K2InGaS4 (space group C2) (superlattice with a 1 + 1 repeat) was studied in DFT-r2SCAN, where its density equals 2.460 g/cm³, its mean distance to the nearest neighbour equals 2.527 Å, its lattice constant a equals 12.15 Å, its lattice constant b equals 7.229 Å, its lattice constant c equals 6.312 Å and its β of the conventional cell equals 107.8 °.

Cs2BiSbS4 (space group R3m) (1 + 1 superlattice) was studied in DFT-HSE06, where its density equals 5.035 g/cm³, its mean distance to the nearest neighbour equals 2.981 Å, its lattice constant a equals 4.127 Å, its lattice constant c equals 48.63 Å, its mean distance from Bi to its 6 nearest neighbours equals 2.845 Å and its mean distance from Sb to its 6 nearest neighbours equals 2.802 Å.

AuCO3 (space group R-3c) was studied in DFT-r2SCAN, where its density equals 7.260 g/cm³, its mean distance to the nearest neighbour equals 1.498 Å, its lattice constant a equals 4.988 Å, its lattice constant c equals 16.37 Å and its mean distance from Au to its 6 nearest neighbours equals 2.319 Å.

AlB2 (space group P6/mmm) was studied in DFT-r2SCAN, where its density equals 3.191 g/cm³, its mean distance to the nearest neighbour equals 1.944 Å, its lattice constant a equals 2.994 Å, its lattice constant c equals 3.258 Å and its mean distance from Al to its 12 nearest neighbours equals 2.375 Å. As measured, it has a density of 3.17 g/cm³ (hexagonal, X-ray) and a = 3.006, c = 3.247 Å (AlB2 type).

Within DFT-r2SCAN, TiCo2AsP (space group P-3m1) (superlattice with a 2 + 2 repeat) is found to have a density of 6.605 g/cm³, a mean distance to the nearest neighbour of 2.266 Å, a lattice constant a of 3.674 Å, a lattice constant c of 11.69 Å, a mean distance from P to its 4 nearest neighbours of 2.177 Å and a mean distance from As to its 4 nearest neighbours of 2.260 Å.

Within DFT-PBEsol, LaCuSi (space group P63/mmc) is found to have a density of 6.160 g/cm³, a mean distance to the nearest neighbour of 2.665 Å, a lattice constant a of 4.180 Å, a lattice constant c of 8.214 Å and a mean distance from La to its 12 nearest neighbours of 3.169 Å. In the lab, it shows a = 4.265, c = 8.154 Å (diffraction).

Th2CuAgAsPO2 (space group Pmm2) (superlattice with a 1 + 1 repeat) was studied in DFT-r2SCAN, where its density equals 9.400 g/cm³, its mean distance to the nearest neighbour equals 2.466 Å, its lattice constant a equals 3.960 Å, its lattice constant b equals 3.970 Å, its lattice constant c equals 8.690 Å and its mean distance from As to its 4 nearest neighbours equals 2.649 Å.

VPdPt (space group Pmmm) (superlattice with a 1 + 1 repeat) was studied in DFT-r2SCAN, where its density equals 13.70 g/cm³, its mean distance to the nearest neighbour equals 2.679 Å, its lattice constant a equals 2.719 Å, its lattice constant b equals 3.784 Å, its lattice constant c equals 8.307 Å and its mean distance from Pt to its 12 nearest neighbours equals 2.729 Å.